First-principles data

Task: estimate the r2SCAN meta-GGA result for Na3Fe2CuAs3 (space group Cmme).
Answer: volume 18.8 Å^3/atom

In the lab, Na2ZnGeO4 (Pc) shows a volume of 13.26 Å³/atom (diffraction).
Task: estimate the r2SCAN meta-GGA result for Na2ZnGeO4 (space group I-42m).
Answer: volume 13.0 Å^3/atom

Task: estimate the r²SCAN+U result for Li2VF6 (space group P42/mnm, no. 136).
Answer: volume 10.3 Å^3/atom

Q: What does r²SCAN+U give for Tl4Ti3F13 (space group C2, no. 5)?
A: The volume is 17.0 Å^3/atom.

Q: What does r2SCAN meta-GGA give for Li2TiS3 (space group Immm, no. 71)?
A: The volume is 16.1 Å^3/atom.

Task: estimate the GGA-PBE result for Ca3Ni4Si8 (space group I4/mmm, no. 139).
Answer: volume 16.2 Å^3/atom

Task: estimate the r²SCAN+D4 result for P4O2S6 (space group C2/c).
Answer: volume 22.4 Å^3/atom

Task: estimate the r²SCAN+rVV10 result for LuMgPtTl (space group F-43m).
Answer: volume 19.4 Å^3/atom